Mg₂CdZnSe₄ (Amm2, no. 38) | DFT (PBEsol) | calculated minimum vertical band gap: 1.463 eV
lanthanum niobate (F4̄3m, no. 216) | DD-r2SCANH | calculated minimum vertical band gap: 8.544 eV [lab value: LaNbO4 (C2/c): optical gap = 4.35 eV (from a fit that allows for excitons, at an unstated temperature, by diffuse reflectance, on a powder)]
Ca₃PBr₃ (Pm3̄m, no. 221) | DD-r2SCANH | calculated minimum vertical band gap: 3.171 eV
CdH₄O₂BrCl (Cm, no. 8), on the lattice of MgH4O2BrCl | SOGGA11-X | calculated minimum vertical band gap: 6.211 eV
CdZnTe₂ (Pmc2₁, no. 26), +4.5% shear strain between [100] and [001] | rev-vdW-DF2 | calculated minimum vertical band gap: 0.703 eV
Mg₂HgZnTe₄ (Pmm2, no. 25), +0.8% biaxial strain in the (100) plane | r2SCAN+D3(BJ) | calculated minimum vertical band gap: 1.376 eV
germanium tetrafluoride (I4̄3m, no. 217) | PBEsol+D3 | calculated minimum vertical band gap: 5.582 eV
β-germanium nitride, +2.4% shear strain between [1-100] and [11-20] | revTPSS | calculated minimum vertical band gap: 2.243 eV
Sc₂InN₃ (I4/mmm, no. 139), at 10 GPa | mTASK | calculated minimum vertical band gap: 1.533 eV
InTe (R3m) | HLE17 | calculated minimum vertical band gap: 0.682 eV [lab value: InTe (tetragonal TlSe-type, I4/mcm): band gap = 0.4 eV (77 K, scanning tunnelling spectroscopy)]
indium tantalate (I4₁md, no. 109) | HLE17 | calculated minimum vertical band gap: 2.982 eV
Sr2PtH4 (I4/mmm) | DFT (PBEsol) | calculated minimum vertical band gap: 1.275 eV